DFT results

1. Au4CaSb2 (space group R-3m): r2SCAN density of states within about 0.2 eV of the Fermi level 0.197 states/eV per atom
2. ZrPdNiSn (space group F-43m): mBEEF formation energy -0.69 eV/atom
3. wurtzite boron arsenide (space group P6$_3$mc, #186), +1% (10-10) biaxial strain: r2SCAN (remark: without LO-TO splitting) highest zone-center phonon 694 cm-1 [expt.: unstrained BAs (zinc blende, F-43m): highest zone-centre phonon 698 cm⁻¹ (single crystal, 294 K, Raman spectroscopy)]
4. KTlPb$_2$Br$_6$ (space group R3, #146): AM05 (remark: doubtful: it includes the strain energy of another functional's geometry) formation energy -1.11 eV/atom